Simulation summary

Q: What does DFT-r2SCAN give for FeCo14Ga in Cmmm?
A: The calculated density is 8.84 g/cm3, the energy relative to competing phases is 14 meV/atom, the cohesion energy is 4.65 eV atom⁻¹ and the Fermi-level density of states is 0.77 per eV per atom.

Q: What does DFT-HSE06 give for barium chromium oxide (Ba₃CrO₆) in Cmc2₁, No. 36?
A: The calculated lowest direct bandgap is 1.87 eV.

Q: What does DFT-r2SCAN give for Mg2Ge2AsP3 in C2?
A: The K0 is 68 GPa.

Task: estimate the PBEsol+DMFT at 600 K, paramagnetic result for CrWO4 in Cmmm.
Answer: largest instantaneous local magnetic moment along one axis from DMFT 3.09 Bohr magnetons, largest long-time local moment (z component, paramagnetic DMFT) 2.93 Bohr magnetons and PM-state E_gap (DMFT) 0.0 eV

Task: estimate the DFT-r2SCAN result for intermetallic Mn₃Co₂ in R3̄m, No. 166.
Answer: volume 12 Å³/atom

Q: What does DFT-r2SCAN give for cadmium selenate in F4̄3m, No. 216?
A: The magnetic moment per atom is 0.0 μB per atom.

Task: estimate the DFT-r2SCAN result for InBiSeS₂ in P2₁/m, No. 11.
Answer: calculated density 5.75 g/cm3, energy relative to competing phases 42 meV/atom and cohesion energy 3.18 eV atom⁻¹

Task: estimate the derived from VASP (r2SCAN) and from the RPA on formation and cohesion (on r2SCAN's orbitals) result for Li6PdZn2 in R-3m.
Answer: absolute difference between the RPA and DFT formation energies 0.022 eV atom⁻¹

Task: estimate the diffusion Monte Carlo on cohesion (with LDA's fixed nodes) result for B₁₈H₁₆S₂ in P2₁/c, No. 14.
Answer: diffusion Monte Carlo cohesive energy 4.31 eV atom⁻¹

Task: estimate the DFT-r2SCAN result for Li2Si in R-3m.
Answer: calculated density 1.38 g/cm3, energy relative to competing phases 37 meV/atom, cohesion energy 2.84 eV atom⁻¹ and Fermi-level density of states 0.17 per eV per atom
In the lab, Li2Si (C2/m) shows a density of 1.364 g/cm³.

Q: What does DFT-HSE06 give for Gd2O3 in Ia-3?
A: The calculated lowest direct bandgap is 5.18 eV.
Experimentally, Gd2O3 (C2/m) has an optical gap of 5.1 eV (roughly, at an unstated temperature, by electron energy-loss spectroscopy, on a thinned polycrystal).

Q: What does DFT-PBEsol give for yttrium gold sulfide (Y₂AuS) in Cmcm, No. 63?
A: The magnetic moment per atom is 0.0 μB per atom.